In the lab, MgSiO3 (clinoenstatite, P21/c) shows a refractive index of 1.66 (at 589 nm).
Q: What does MGGAC give for magnesium metasilicate post-perovskite?
A: The spectral reflectance at 589 nm is 6.952 %, the n(589 nm) is 1.716, the extinction coefficient k at 589 nm is 0.000, the n(193 nm) is 1.885 and the extinction coefficient k at 193 nm is 0.001.

Q: What does PET-OMAD-S (machine-learned potential) give for Cu<sub>7</sub>In (Fm-3m)?
A: The longitudinal wave velocity of the polycrystalline aggregate is 4.576 km s⁻¹, the transverse acoustic velocity v<sub>T</sub> in polycrystalline form is 2.257 km s⁻¹ and the Debye temperature from elastic constants is 324.5 K.

Q: What does PBEsol give for In<sub>2</sub>BP<sub>2</sub>As (I-4m2)?
A: The Debye temperature from elastic constants is 309.5 K.

In the lab, GaBr2 (phase not stated) shows a density of 3.471 g/cm³.
Q: What does r2SCAN+rVV10 give for GaBr2 (Cm)?
A: The unit-cell parameter a is 7.976 Å, the b lattice parameter is 9.589 Å, the unit-cell parameter c is 6.301 Å, the theoretical density is 3.925 g cm⁻³, the mean nearest-neighbour distance is 2.460 Å and the lattice angle β of the conventional cell is 126.3 °.

Task: estimate the r2SCAN result for CsRuO₃ (No. 166) (remark: doubtful: the average over energy may be far from the value at the Fermi level itself, and can even change the other way).
Answer: mean density of states in a window of roughly ±0.2 eV centred on E<sub>F</sub> 0.474 states/eV per atom

Q: What does r2SCAN give for Zn<sub>2</sub>LaAuTe<sub>4</sub> (P2/m) (remark: doubtful: the cell's symmetry or starting geometry may have kept it from a lower structure)?
A: The volume per atom is 27.9 Å³ per atom.

Task: estimate the LDA result for MgTaCo<sub>2</sub> (Fm-3m).
Answer: magnetization M 0.00 μ_B/atom

Q: What does r2SCAN-L give for MoCo2Ti (I-4m2) (at 10 GPa)?
A: The mean density of states in a window of roughly ±0.2 eV centred on E<sub>F</sub> is 1.005 states/eV per atom and the average Fermi velocity is 2.606 10⁵ m/s.

Q: What does r2SCAN give for bismuth nickelate (R3m)?
A: The magnetization M is 0.20 μ_B/atom.

Task: estimate the rVV10 result for Ru<sub>2</sub>RhCo<sub>4</sub>Ni (P4/mmm) (remark: doubtful).
Answer: volume per atom 12.2 Å³ per atom

Task: estimate the MACE-MPA-0 (machine-learned potential) result for HfPdCdAl (F-43m).
Answer: modulus of rigidity (Hill average) 21.13 GPa, VRH-averaged elastic modulus E 59.93 GPa, C<sub>11</sub> 128.0 GPa, C<sub>12</sub> 118.3 GPa, C<sub>44</sub> 49.56 GPa and Poisson's ratio (Voigt–Reuss–Hill average) 0.418

In experiments on V3Pt (A15, Pm-3n) at ambient pressure, a = 4.817 Å.
Task: estimate the r2SCAN result for A15 V3Pt (Pm-3n) (at 3 GPa).
Answer: unit-cell parameter a 4.768 Å, theoretical density 10.66 g cm⁻³, mean nearest-neighbour distance 2.454 Å, min. Pt–1NN distance 2.666 Å, maximum first-shell Pt–neighbour separation r<sub>max</sub> 2.666 Å and ΔV/V<sub>0</sub> -1.235 %

Task: estimate the PBEsol+DMFT result for Co<sub>5</sub>Ir<sub>2</sub> (C2/m).
Answer: long-time d-shell moment in the paramagnet (maximum over sites) 0.466 μB, highest instantaneous on-site magnetic moment of the d electrons 1.552 μB and quasiparticle mass renormalisation 1.655

Q: What does HSE06 give for Bi<sub>3</sub>SbTe<sub>6</sub> (R-3m) (at 2 GPa)?
A: The calculated VBM–CBM gap is 0.53 eV.

Q: What does HSE06 give for AgCNS (C2/c) (+6.75% shear strain between [100] and [010])?
A: The calculated lowest direct bandgap is 3.816 eV.

Task: estimate the rev-vdW-DF2 result for RbCrI<sub>3</sub> (C2/m).
Answer: magnetization M 0.80 μ_B/atom

Q: What does AK13 give for InGa<sub>2</sub>Al<sub>3</sub>As<sub>6</sub> (P3m1) (-1.6% strain applied along the [11-20] axis)?
A: The directionally averaged hole effective mass (harmonic mean) is 0.376 m₀.

Task: estimate the HISS+SOC result for ordered CdS<sub>0.5</sub>Se<sub>0.5</sub> (R3m).
Answer: calculated lowest direct bandgap 0.915 eV

Task: estimate the HSE06 result for MgHgZnTe<sub>3</sub> (Imm2).
Answer: calculated lowest direct bandgap 1.495 eV and directionally averaged hole effective mass (harmonic mean) 0.269 m₀

In the lab, unstrained MgWO4 (wolframite, monoclinic, P2/c) shows a band gap of 4.06 eV.
Q: What does RS-DDH give for huanzalaite (magnesium tungstate) (-0.5% strain applied along the [010] axis)?
A: The calculated lowest direct bandgap is 5.588 eV.

Task: estimate the MACE-MPA-0 (machine-learned potential) result for Ba<sub>2</sub>HfTaO<sub>6</sub> (P4/mmm).
Answer: bulk modulus 153 GPa

Q: What does vdW-DF-C09 give for Fe<sub>3</sub>Ir (Immm)?
A: The magnetization M is 2.20 μ_B/atom.

Q: What does r2SCAN give for InGa<sub>4</sub>Al<sub>2</sub>N<sub>7</sub> (R3m)?
A: The directionally averaged hole effective mass (harmonic mean) is 0.729 m₀.

Q: What does PBEsol give for Nb<sub>2</sub>Co<sub>7</sub> (C2/m)?
A: The mean density of states in a window of roughly ±0.2 eV centred on E<sub>F</sub> is 1.489 states/eV per atom, the spin polarization P close to the Fermi level is -45.06 % and the max. atomic spin moment m<sub>s</sub> is 0.929 μB.

Task: estimate the HISS result for CrB-type YGe.
Answer: bulk modulus 88 GPa

Task: estimate the PBEsol result for Ni2Co3Ru5 (Amm2) (Amm2 order with 40% unlike pairs).
Answer: mean density of states in a window of roughly ±0.2 eV centred on E<sub>F</sub> 1.353 states/eV per atom, spin polarization P close to the Fermi level -20.37 %, max. atomic spin moment m<sub>s</sub> 1.155 μB and energy per atom referenced to the Amm2-ordered phase with 60% unlike pairs 6.006 meV per atom

Task: estimate the v2-sregTM result for Cr<sub>3</sub>B<sub>4</sub> (Immm).
Answer: mean density of states in a window of roughly ±0.2 eV centred on E<sub>F</sub> 0.637 states/eV per atom

Q: What does PET-MAD-S 1.6 (machine-learned potential) give for Ba<sub>2</sub>CdF<sub>6</sub> (I4/mmm) (remark: without LO-TO splitting)?
A: The maximum zone-center phonon frequency (no LO-TO splitting) is 458 1/cm.

Task: estimate the r2SCAN result for YIn<sub>2</sub>AlN<sub>4</sub> (I4/mmm).
Answer: volume per atom 12.2 Å³ per atom

Task: estimate the r2SCAN result for KHgN₃O₆ (No. 146).
Answer: Debye temperature from elastic constants 193.2 K

Q: What does r2SCAN give for K₂IrCl₂Br₄ (No. 139)?
A: The calculated VBM–CBM gap is 0.00 eV.

Task: estimate the LDA result for Cd<sub>3</sub>Pb<sub>3</sub>S<sub>2</sub>Se<sub>4</sub> (P3m1) (remark: doubtful: it includes the strain energy of another functional's geometry).
Answer: E<sub>f</sub> -0.39 eV atom⁻¹